B7P2As3Sb2 in R3m, biaxially strained by +2.4% in the (11-20) plane
functional: PBEsol
remark: without LO-TO splitting
highest optical phonon frequency at Γ: 728 cm-1

AgHfPd2 in P4/mmm
functional: MACE-MPA-0 (machine-learned potential)
atomic volume: 17.3 A^3/atom

BeCdSSe in Pmn2_1
functional: optB88-vdW
calculated bandgap energy: 1.92 eV

Hf3TiC2Ge2 in P3m1
functional: vdW-DF2
formation energy from the elements: -0.71 eV/atom

rubidium dichloroiodide in R-3m
functional: PET-OMat-S (machine-learned potential)
single-crystal elastic constant C44: 3.96 GPa
Poisson's ratio (Hill): 0.421
aggregate compressional wave velocity VP: 1.880 km/s
transverse elastic wave velocity in the polycrystal: 0.693 km/s
Debye temperature ΘD from the average sound velocity: 70.67 K

Tl2Os in I4/mmm
functional: r2SCAN
atomic volume: 22.0 A^3/atom

CaMg3As2N6 in P1
functional: r2SCAN
static dielectric constant κ: 9.3

copper aluminum disulfide in P3m1
functional: PET-OMat-S+D3(BJ) (machine-learned potential)
atomic volume: 16.1 A^3/atom
measured: CuAlS2 (I-42d): volume 18.38 Å³/atom (diffraction)

Tl3CO3F in P6_3/m
functional: PBEsol
me*: 0.82 m₀

Fe2Sr3O5 in Immm, P = 6 GPa
functional: SevenNet-l3i5 (machine-learned potential)
atomic volume: 14.2 A^3/atom

calcium sulfate in Pmn2_1
functional: HSE06
volumetric mass density: 2.834 g cm⁻³
average nearest-neighbor distance ⟨dNN⟩: 1.608 Å
length of lattice vector a: 6.808 Å
lattice parameter b: 4.849 Å
unit cell dimension c: 4.832 Å
average Ca-site bond length (6 nearest neighbors): 2.414 Å
measured: CaSO4 (orthorhombic, Cmcm): density 2.96 g/cm³ (298 K)

MgCs2H4 in I4/mmm, biaxially strained by +1.2% in the (100) plane
functional: PBEsol
atomic volume: 19.1 A^3/atom
measured: unstrained MgCs2H4 (Pnma): volume 23.59 Å³/atom (diffraction)

Al2Ag2La in I4/mmm, ε_[110] = +3%, uniaxial
functional: MACE-MPA-0 (machine-learned potential)
strain-induced change in total energy: 3.748 meV per atom
uniaxial stress (tension positive): 1.801 GPa

Hg3K6O in C2/m, P = 2 GPa
functional: r2SCAN
DOS within ~0.2 eV of EF: 0.521 states/eV per atom

ordered In0.4Ga0.6As0.4Sb0.6 in R3m, biaxially strained by +1% in the (10-10) plane
functional: r2SCAN+rVV10
calculated bandgap energy: 0.00 eV

VMoTe4 in P-6m2, ε_[1-100] = -3%, uniaxial
functional: r2SCAN+rVV10
atomic volume: 25.5 A^3/atom

Co7Ag in Fm-3m, on the lattice of Co7Cu
functional: r2SCAN+rVV10
net spin moment: 1.59 μ_B/atom

GaYGe2 in P4/mmm
functional: LDA
bulk modulus B0: 84 GPa

ordered SnPbS0.5TeSe0.5 in Pm
functional: LDA
directional harmonic mean hole mass ⟨1/mh*⟩⁻¹: 0.284 m₀

cubic perovskite MoBaO3, uniaxial ε_[111] = -3%, ε⊥ = 0
functional: r2SCAN
remark: without LO-TO splitting
highest optical phonon frequency at Γ: 583 cm-1

InLaF6 in Fm-3m, biaxially strained by -1% in the (001) plane
functional: vdW-DF3-opt1
strain-induced change in total energy: 2.843 meV per atom
half-trace of the in-plane stress tensor (compression negative): -2.161 GPa

HfLaSbO6 in P312
functional: HSE06+BSE
n_BSE(589 nm): 2.022

GaCuRhTi in F-43m
functional: MACE-MPA-0 (machine-learned potential)
atomic volume: 14.2 A^3/atom

CuAuPd in I4mm
functional: HSE06
remark: doubtful: it includes the strain energy of another functional's geometry
formation energy from the elements: -0.17 eV/atom